Within PBE+D3(BJ), Se-site Sb (Sb_Se) in trigonal Hf3S4Se2 [No. 164] (1 in 8) is found to have a cell length a of 3.632 angstrom, a lattice parameter c of 17.77 angstrom, a mean dopant-site bond length (CN = 3) of 2.934 angstrom and a relative change in mean atomic volume of 0.429 %.
Within GGA-PBE, Te-site As (As_Te) in cubic zinc telluride [No. 216] (6.25% As) is found to have a cell length a of 6.128 angstrom, a mean dopant-site bond length (CN = 4) of 2.435 angstrom and a relative change in mean atomic volume of -1.674 %.
Within r²SCAN, simple cubic germanium [No. 221] is found to have a cell length a of 2.679 angstrom.
Sb-site As (As_Sb) in trigonal CaZn2Sb2 [No. 164] (1 in 12) was studied in GGA-PBEsol, where its cell length a equals 4.394 angstrom, its lattice parameter c equals 7.307 angstrom, its mean dopant-site bond length (CN = 4) equals 2.553 angstrom and its relative change in mean atomic volume equals -1.575 %.
Within GGA-PBEsol, monoclinic CsSrGa4H4 [No. 10] is found to have a cell length a of 5.426 angstrom, a cell length b of 4.381 angstrom and a lattice parameter c of 7.573 angstrom.
orthorhombic NiGe [Pnma] was studied in GGA-PBE, where its cell length a equals 5.393 angstrom, its cell length b equals 3.483 angstrom, its lattice parameter c equals 5.838 angstrom, its mass per unit volume equals 7.954 g/cm^3, its average nearest-neighbour interatomic distance equals 2.353 angstrom and its shortest interatomic distance equals 2.353 angstrom. Experimentally, NiGe (Pnma) has a = 5.381, b = 3.428, c = 5.811 Å (on the paper's own axes).
Within GGA-PBEsol, Zn-site Cu (Cu_Zn) in tetragonal NaZnAs [No. 129] (1 in 8) is found to have a cell length a of 4.080 angstrom, a lattice parameter c of 7.082 angstrom, a mean dopant-site bond length (CN = 4) of 2.538 angstrom and a relative change in mean atomic volume of -1.462 %.
As-site S (S_As) (next to 1 Ga and 3 In) in trigonal InGa2PAs2 [No. 156] (5.56% S) was studied in GGA-PBE, where its cell length a equals 4.117 angstrom, its lattice parameter c equals 10.09 angstrom, its mean dopant-site bond length (CN = 4) equals 2.590 angstrom and its relative change in mean atomic volume equals 0.120 %.
Al-site Zn (Zn_Al) (6-fold site) in rhombohedral alumina [No. 160] (1 in 14) was studied in r²SCAN, where its cell length a equals 3.022 angstrom, its lattice parameter c equals 17.31 angstrom, its mean dopant-site bond length (CN = 6) equals 2.102 angstrom and its relative change in mean atomic volume equals 1.077 %.
Within r²SCAN, Zn-site Au (Au_Zn) in orthorhombic MgZnGeO4 [No. 74] (1 in 4) is found to have a cell length a of 5.832 angstrom, a cell length b of 5.924 angstrom, a lattice parameter c of 8.547 angstrom, a mean dopant-site bond length (CN = 6) of 2.267 angstrom and a relative change in mean atomic volume of 3.433 %.
Within GGA-PBEsol, N-site B (B_N) (next to 4 Nb and 2 Ti) in tetragonal TiNbCN [No. 119] (25% B) is found to have a cell length a of 4.375 angstrom, a lattice parameter c of 8.721 angstrom, a mean dopant-site bond length (CN = 6) of 2.195 angstrom and a relative change in mean atomic volume of 1.966 %.
hexagonal LaZn3Si2 [No. 191] was studied in GGA-PBEsol, where its cell length a equals 5.545 angstrom and its lattice parameter c equals 3.956 angstrom.
N-site P (P_N) in wurtzite indium nitride (1 in 18) was studied in GGA-PBEsol, where its cell length a equals 3.569 angstrom, its lattice parameter c equals 5.782 angstrom, its mean dopant-site bond length (CN = 4) equals 2.436 angstrom and its relative change in mean atomic volume equals 2.861 %.
orthorhombic ordered W0.5Mo1.5N [No. 44] was studied in GGA-PBEsol, where its cell length a equals 4.178 angstrom, its cell length b equals 4.203 angstrom, its lattice parameter c equals 8.110 angstrom, its mass per unit volume equals 11.66 g/cm^3, its average nearest-neighbour interatomic distance equals 2.095 angstrom and its shortest interatomic distance equals 2.085 angstrom.
Within GGA-PBE, rock-salt SrS [Fm-3m] is found to have a cell length a of 6.060 angstrom, a mass per unit volume of 3.572 g/cm^3, an average nearest-neighbour interatomic distance of 3.030 angstrom and a shortest interatomic distance of 3.030 angstrom. Experimentally, SrS (Fm-3m) has a = 6.02 Å (cubic) and a density of 3.7 g/cm³ (NaCl type).
Ge substituting for Ga in InGaN2 [R3m] (1 in 7) was studied in GGA-PBE, where its cell length a equals 3.401 angstrom, its lattice parameter c equals 16.77 angstrom, its mean dopant-site bond length (CN = 4) equals 1.955 angstrom and its relative change in mean atomic volume equals 0.756 %.
Within GGA-PBEsol, KIn2Ga2 [I4/mmm] is found to have a cell length a of 4.612 angstrom and a lattice parameter c of 11.61 angstrom.
Within GGA-PBEsol, Ti2SnO6 [C222] is found to have a cell length a of 5.742 angstrom, a cell length b of 10.24 angstrom, a lattice parameter c of 6.396 angstrom, a mass per unit volume of 2.740 g/cm^3, an average nearest-neighbour interatomic distance of 1.818 angstrom and an average distance between Sn and its 4 nearest neighbours of 1.937 angstrom.
orthorhombic ordered W0.2Mo0.8 [No. 69] was studied in GGA-PBEsol, where its cell length a equals 3.138 angstrom, its cell length b equals 4.439 angstrom, its lattice parameter c equals 22.16 angstrom, its mass per unit volume equals 12.21 g/cm^3, its average nearest-neighbour interatomic distance equals 2.712 angstrom and its shortest interatomic distance equals 2.709 angstrom.
tetragonal ordered Sn0.2Si0.3Ge0.5 [No. 119] was studied in GGA-PBEsol, where its cell length a equals 4.072 angstrom and its lattice parameter c equals 28.99 angstrom.
Within GGA-PBEsol, CaNiZnP2 [I-4m2] is found to have a cell length a of 3.860 angstrom, a lattice parameter c of 10.37 angstrom, a mass per unit volume of 4.860 g/cm^3, an average nearest-neighbour interatomic distance of 2.481 angstrom and a shortest interatomic distance of 2.350 angstrom.
As-site Si (Si_As) in CuPt-type GaAs0.5Sb0.5 (1 in 7) was studied in GGA-PBE, where its cell length a equals 4.209 angstrom, its lattice parameter c equals 20.87 angstrom, its mean dopant-site bond length (CN = 4) equals 2.448 angstrom and its relative change in mean atomic volume equals -0.676 %.
Within GGA-PBE, AlGa3B2P6 [Pm] is found to have a cell length a of 6.422 angstrom, a cell length b of 3.637 angstrom and a lattice parameter c of 8.997 angstrom.
Within GGA-PBEsol, Ga substituting for Si (site 1 of 2) in HfZrSi2O8 [I-4m2] (1 in 6) is found to have a cell length a of 6.604 angstrom, a lattice parameter c of 6.063 angstrom, a mean dopant-site bond length (CN = 4) of 1.795 angstrom and a relative change in mean atomic volume of 1.947 %.
P-site As (As_P) in tetragonal Pd5InP [No. 123] (16.7% As) was studied in r²SCAN, where its cell length a equals 3.967 angstrom, its lattice parameter c equals 6.973 angstrom, its mean dopant-site bond length (CN = 8) equals 2.483 angstrom and its relative change in mean atomic volume equals 0.729 %.
Within r²SCAN, Ta-site Zr (Zr_Ta) (site 1 of 2) in monoclinic Ta4NbVC4 [No. 12] (25% Zr) is found to have a cell length a of 14.97 angstrom, a cell length b of 3.153 angstrom, a lattice parameter c of 5.464 angstrom, a mean dopant-site bond length (CN = 3) of 2.260 angstrom and a relative change in mean atomic volume of 3.216 %.
Within rev-vdW-DF2, Te-site P (P_Te) (site 6 of 7) in trigonal GeBi2Sb2Te7 [No. 156] (4.76% P) is found to have a cell length a of 4.315 angstrom, a lattice parameter c of 23.56 angstrom, a mean dopant-site bond length (CN = 6) of 2.996 angstrom and a relative change in mean atomic volume of -2.502 %.
Within GGA-PBEsol, Cd-site In (In_Cd) in rhombohedral CdPbSSe [No. 160] (1 in 7) is found to have a cell length a of 4.067 angstrom, a lattice parameter c of 20.01 angstrom, a mean dopant-site bond length (CN = 6) of 2.807 angstrom and a relative change in mean atomic volume of 0.431 %.
Within r²SCAN, CsAl3 [F222] is found to have a cell length a of 9.234 angstrom, a cell length b of 9.237 angstrom and a lattice parameter c of 15.77 angstrom.
Within GGA-PBEsol, Sr2TiMoO6 [I4/m] is found to have a cell length a of 5.543 angstrom and a lattice parameter c of 7.843 angstrom.
Within GGA-PBE, Si-site In (In_Si) (next to 3 C) in rhombohedral CSi3 [No. 160] (1 in 21) is found to have a cell length a of 3.450 angstrom, a lattice parameter c of 17.80 angstrom, a mean dopant-site bond length (CN = 3) of 2.347 angstrom and a relative change in mean atomic volume of 3.265 %.
Within GGA-PBE, Mg-site Na (Na_Mg) in tetragonal magnesium aluminate [No. 141] (1 in 4) is found to have a cell length a of 5.816 angstrom, a lattice parameter c of 8.233 angstrom, a mean dopant-site bond length (CN = 4) of 2.102 angstrom and a relative change in mean atomic volume of 2.291 %.